Within evGW0@r2SCAN, Sr2LaFeO6 (#225) (constrained to the Ba2LaFeO6 lattice) is found to have a calculated energy band gap of 2.6 eV.
Within optB88-vdW, LiTaTe2 (#194) (remark: without LO-TO splitting) is found to have a top zone-centre optical mode of 336 cm-1.
Within OFR2, 3R-AgAlO2 ((0001) biaxial strain, ε = -1.6%) is found to have a volume per atom of 11 Å^3/atom. Experiment gives unstrained AgAlO2 (P63/mmc) a volume of 11.09 Å³/atom (diffraction).
MgLaNS (#160) was studied in PBEsol (remark: doubtful), where its hole eff. mass (directional harmonic avg.) equals 0.941 m0.
LiYPtPb (#216) was studied in LDA (remark: without LO-TO splitting), where its top zone-centre optical mode equals 316 cm-1.
CuIrSiS4 (#74) was studied in r2SCAN+D3(BJ), where its formation energy per atom equals -0.7 eV atom⁻¹.
ScPdCuGe2 (#119) (-3.6% biaxial (001) strain at constant perpendicular cell length) was studied in PBEsol (remark: without LO-TO splitting), where its top zone-centre optical mode equals 344 cm-1.
Within HSE06, SrGe4O9 (#5) is found to have an effective mass of electrons of 0.35 m0.
Cu2SnSiO6 (#25) (constrained to the Cu2SnGeO6 lattice) was studied in rVV10 (remark: without LO-TO splitting), where its top zone-centre optical mode equals 854 cm-1.
Within HSE06+D3, TeP2O6F2 (#147) (remark: doubtful: two programs disagree under rVV10) is found to have a cell parameter along the c axis of 6.812 Å.
CsAlSe2 (#15) was studied in PET-OMAD-S (machine-learned potential) (remark: without LO-TO splitting), where its top zone-centre optical mode equals 434 cm-1.
CsCu2BiCl6 (#148) was studied in r2SCAN+D4, where its formation energy per atom equals -1.2 eV atom⁻¹.
Ti3Cu4 (#139) (+0.5% uniaxial strain parallel to [001]) was studied in HISS, where its volume per atom equals 14 Å^3/atom. Experimentally, unstrained Ti3Cu4 (I4/mmm) has a volume of 13.86 Å³/atom (diffraction).
Within PBEsol, P4Te3 (R-3m) (remark: without LO-TO splitting) is found to have a top zone-centre optical mode of 312 cm-1.
Within rVV10, ZrPtSSe3 (P3m1) is found to have a volume per atom of 24 Å^3/atom.
In5PBi2Sb2 (#12) was studied in r2SCAN, where its volume per atom equals 28 Å^3/atom.
Within HSE06, AgGaSeTe (Cc) (at 6 GPa) is found to have a calculated direct gap E_g,dir of 1.571 eV.
Within LDA, BaSrCuO2Se (#139) is found to have a density of electronic states g(E) within roughly 0.4 eV on either side of the Fermi level of 0.344 states/eV per atom.
CdGa2S3Se (#1) was studied in SevenNet-l3i5 (machine-learned potential), where its compression modulus equals 34 GPa.
Within PBEsol, Al4AsSbBi2 (#10) (at p = 2 GPa) is found to have a density of electronic states g(E) within roughly 0.2 eV on either side of the Fermi level of 0.422 states/eV per atom.
MgCdZn3Se5 (R3m) (on the lattice of MgCdZn3S5) was studied in DD-RSH-CAM, where its calculated direct gap E_g,dir equals 3.131 eV.
Within optB86b-vdW, WMo2STe3Se2 (Cm) is found to have a volume per atom of 23 Å^3/atom.
Within SevenNet-0 (machine-learned potential), InAl3P2Sb2 (#8) ((001) biaxial strain, ε = +1%) (remark: without LO-TO splitting) is found to have a top zone-centre optical mode of 383 cm-1.
Within r2SCAN, BSiPN4 (#146) ((10-10) biaxial strain, ε = +4.5%) is found to have a calculated energy band gap of 4.3 eV.
CsRbTeF6 (P3) was studied in HSE06, where its lowest ω_opt(Γ) (< 0 if imaginary) equals 31.91 cm-1.
hexagonal CdTe was studied in WC, where its lowest ω_opt(Γ) (< 0 if imaginary) equals 26.99 cm-1.
double perovskite Ba2HoSbO6 was studied in HSE06 (remark: not the ground state; doubtful: the run may have ended in a false, metastable or unconverged electronic or spin state), where its calculated energy band gap equals 0.0 eV.
La2YGa (P4/mmm) was studied in HSE06, where its formation energy per atom equals -0.3 eV atom⁻¹.
Y3C (#166) was studied in r2SCAN, where its bulk resistivity at room temperature equals 151 μΩ·cm.
Within HSE06, CdIn4P4Se (#160) (shear strain of +3.6% between the [1-100] and [11-20] directions) is found to have a calculated energy band gap of 1.1 eV.
Within HSE06+D3(BJ), skippenite (Bi2Se2Te) (#166) is found to have a volume per atom of 29 Å^3/atom. In experiments on Bi2Se2Te (R-3m), the volume is 29.43 Å³/atom (diffraction).
LuBrI2 (P21/m) (+1.5% biaxial strain in the (010) plane, other dimensions held) was studied in HSE06+D3(BJ) (remark: without LO-TO splitting), where its top zone-centre optical mode equals 166 cm-1.